BN (P-6m2); HSE06; calculated smallest direct gap 5.82 eV [observed: BN (hexagonal (h-BN), P63/mmc): smallest direct gap 6.4 eV (film, 300 K, photocurrent spectroscopy)]
K2Sn2O3 (R32); HSE06; calculated smallest direct gap 1.76 eV
NaAlMoO₄F₂ (P2₁/c); HSE06; calculated smallest direct gap 5.59 eV
Na₃AuPo₂ (R3̄c); HSE06; calculated smallest direct gap 2.20 eV
CaZn₃O₄ (I4̄2m); HSE06; calculated smallest direct gap 3.15 eV; D_calc 4.76 g/cm^3; energy relative to the most stable decomposition products 69 meV/atom
KY(CN2)2 (R-3m); HSE06; calculated smallest direct gap 4.37 eV
AlSn₂TaO₆ (R3m); HSE06; calculated smallest direct gap 3.35 eV; calculated band gap in the presence of spin-orbit coupling 2.94 eV; D_calc 7.37 g/cm^3; energy relative to the most stable decomposition products 185 meV/atom
CsZnP (P6̄m2); HSE06; calculated smallest direct gap 1.57 eV
Tl₃MoO₄(HTeO₃)·2H₂O (P1̄); HSE06; calculated smallest direct gap 3.80 eV; calculated band gap in the presence of spin-orbit coupling 3.30 eV
KTaO₂ (P6̄m2); HSE06; calculated smallest direct gap 2.40 eV
SrTiCl₆ (R3); r²SCAN+rVV10; calculated smallest direct gap 2.52 eV
MgC₂ (P4₂/mnm); HSE06; calculated smallest direct gap 3.91 eV